[r²SCAN] Bi2GeO5 [#36]: volume = 15 Å³ per atom [measured: volume = 14.46 Å³/atom (diffraction)]